Calculated properties

Crystal & Symmetry & System & experimental value & Functional & Remark & Result \\
\hline
RuRhAl$_2$ & #6 & - & - & PBEsol & - & average volume per atom 13.1 Å^3/atom \\
InNbS$_4$ & #166 & - & - & PET-MAD-S 1.6 (machine-learned potential) & - & enthalpy of formation -0.68 eV atom⁻¹ \\
RbAu5 & P6/mmm & - & - & PBEsol & - & density of states at the Fermi level 0.224 states/eV per atom \\
PbLaScO4 & I4mm & +3% uniaxial strain along [001] & - & PBE & - & hole eff. mass (directional harmonic avg.) 0.773 m0 \\
Co$_5$Pt$_2$Cu & #156 & +1.5% biaxial strain in the (0001) plane & - & EAM (force field) & - & E$_{strain}$ 4.697 meV per atom; mean in-plane stress (negative in compression) 4.101 GPa \\
Hf$_3$GeO$_8$ & #65 & at 12 GPa & - & r2SCAN & - & calculated minimum direct band gap 2.059 eV \\
pyrophanite (MnTiO$_3$) & - & - & ordered moment = 4.55 μB (powder, for Mn, 4.2 K, neutron diffraction) & PBEsol & not the ground state & largest single-site spin moment (m$_{max}$) 4.297 μB \\
BaAl$_2$HfO$_6$ & #155 & - & - & PBEsol & - & hole eff. mass (directional harmonic avg.) 1.056 m0 \\
Fe & #139 & -1.5% biaxial strain in the (001) plane & unstrained Fe (Im-3m): volume = 11.64 Å³/atom (10 K, diffraction) & MEAM (force field) & - & average volume per atom 11.6 Å^3/atom \\
Pb$_4$HgS$_4$Se & #8 & - & - & HSE06@PBE & - & calculated band gap 1.01 eV \\
InGaAsSb & #25 & +2.4% uniaxial strain along [100] & - & PBE & - & calculated band gap 0.00 eV \\
CuTaTe3 & Amm2 & - & - & r2SCAN & - & DOS within ~0.2 eV of E$_F$ 0.559 states/eV per atom \\
Ru$_2$P & #62 & -1% biaxial strain in the (001) plane & - & AM05 & - & DOS within ~0.4 eV of E$_F$ 0.866 states/eV per atom \\
MoSSe & - & atomically thin sheet & - & HSE06@PBE & doubtful & E$_{vac}$ − E$_{CBM}$ 4.06 eV \\
tetradymite-type Sb$_2$SeTe$_2$ & - & - & - & PBE+D3(BJ) & - & enthalpy of formation -0.19 eV atom⁻¹ \\
W2Mo2S7Se & Cm & - & - & MACE-MPA-0+D3(BJ) (machine-learned potential) & without LO-TO splitting & highest-frequency Γ mode without LO–TO splitting 462 cm⁻¹ \\